Task: estimate the r2SCAN result for MAX-phase Cr2GaN(10-10) (remark: on (10−10), next to Cr and Ga).
Answer: final-state energy for H2 dissociation onto adjacent sites (r2SCAN) -0.30 eV

Q: What does r2SCAN give for Nb3NiSi3 in C2/m, #12?
A: The elongation of the equilibrium crystal shape is 1.05, the flatness of the equilibrium crystal habit is 1.04, the largest {hkl} Wulff area fraction is 16 %, the mean surface energy of the equilibrium morphology is 2.06 J/m^2, the nanoparticle formation energy (size 5 nm) is -0.453 eV/atom and the equilibrium crystal shape (ECS) sphericity Ψ is 0.94.

Q: What does r2SCAN+U give for Bi2FeGaO6(02-21) in R3, #146 (on: cation)?
A: The adsorption energy for NH3 bound to a cationic metal or metalloid centre is -1.13 eV.

Task: estimate the r2SCAN result for orthorhombic Sb2Se3.
Answer: volume per atom 29.3 Å3/atom
Experimentally, Sb2Se3 (Pnma) has a volume of 27.09 Å³/atom (diffraction).

Q: What does RPBE give for the (211) surface of ZrNi4Zn in F-43m (no spin)?
A: The surface energy σ is 1.80 J/m^2.

Q: What does r2SCAN give for CaPdSn2(170) in Cmcm, #63?
A: The surface energy σ is 0.67 J/m^2.

Task: estimate the r2SCAN result for CuAu in Imma.
Answer: bulk elastic modulus 158 GPa
Experiment gives CuAu (alloy, Fm-3m) a bulk modulus of 163 GPa ((C11+2C12)/3 from measured elastic constants).

Task: estimate the r2SCAN result for ErFe4Ge2 in Pnnm.
Answer: ρ 8.57 g/cc, energy relative to the most stable decomposition products 34 meV atom⁻¹ and density of states at the Fermi level 0.45 per eV per atom